First-principles data

r2SCAN+rVV10 gives Ti$_3$VC$_2$Si$_2$ (P3m1) an atomic volume of 12.3 Å³/atom.

r²SCAN gives Ga$_3$P$_2$As (P3m1) (+3% biaxial strain in the (0001) plane) an atomic volume of 22.1 Å³/atom.

In experiments on Ba2CrO4 (Pna21), the volume is 16.76 Å³/atom (diffraction). GGA-PBEsol gives Ba$_2$CrO$_4$ (I4/mmm) an atomic volume of 14.2 Å³/atom.

rMS-RPBEl predicts that RbKSeS (P3m1) has an atomic volume of 39.2 Å³/atom.

GGA-PBEsol predicts that Cs$_2$BaMgI$_2$Br$_4$ (I4/mmm) has an atomic volume of 40.7 Å³/atom.

HSE gives Cd4TaNbN6 (C2) an atomic volume of 14.7 Å³/atom.

rVV10 predicts that Mg$_3$NCl$_2$I (Pm) has an atomic volume of 23.7 Å³/atom.

rVV10 predicts that HfPt$_3$S$_3$Se$_5$ (Pm) has an atomic volume of 22.3 Å³/atom.